Formula & Symmetry & Case & observed & Theory & Remark & Calculated lowest direct band-gap energy E$_{dir}$ [eV] \\
\hline
InAl$_{4}$Sb$_{5}$ & Cm & on the lattice of GaAl4Sb5 & - & DFT-HSE06 & - & 1.925 \\
SrBeAsH & P3m1 & - & - & DSH & - & 3.193 \\
CSi$_{11}$ & Pmm2 & - & - & r2SCANh & doubtful & 0.379 \\
Ti$_{3}$Pt$_{3}$Sn$_{2}$Si & P3m1 & - & - & DFT-r2SCAN & - & 1.400 \\
ordered Ba$_{0.5}$Sr$_{0.25}$Ca$_{0.25}$CO$_{3}$ & Pm & - & - & PBEsol+D3(BJ) & - & 4.707 \\
AgSnP & R3m & - & - & r2SCANh & - & 2.244 \\
Pb2ZnSn3S6 & C2/m & on the lattice of Pb2CdSn3S6 & - & HSEsol & - & 1.002 \\
hcp Ar & P63/mmc & at 4 GPa & Ar (Fm-3m) at ambient pressure: band gap 14.2 eV (exciton series limit in absorption and reflection) & PBE0-1/3 & - & 12.42 \\
Ba$_{3}$TaN$_{3}$ & Cmcm & - & - & DFT-HSE06 & - & 1.121 \\
Ba$_{2}$LaTaO$_{6}$ & I4/m & - & - & r2SCAN-L & - & 3.923 \\
wurtzite ZnSe & P63mc & +5.4% shear strain between [11-20] and [1-100] & unstrained ZnSe (wurtzite, P63mc): band gap 2.8 eV & r2SCANh & - & 2.392 \\
Ti$_{2}$N$_{2}$O & I4/mmm & - & - & v2-sregTM & - & 1.227 \\
K2LiAlH6 & Fm-3m & at 4.5 GPa & - & DFT-r2SCAN & - & 4.027 \\
MgYGaO$_{4}$ & Imma & on the lattice of MgScGaO4 & - & HLE17 & - & 3.996 \\
B$_{5}$PAs$_{2}$Sb$_{2}$ & Imm2 & - & - & DFT-r2SCAN & - & 0.502 \\
NaCdSb & P6$_{3}$/mmc & - & - & DFT-HSE06 & - & 0.723 \\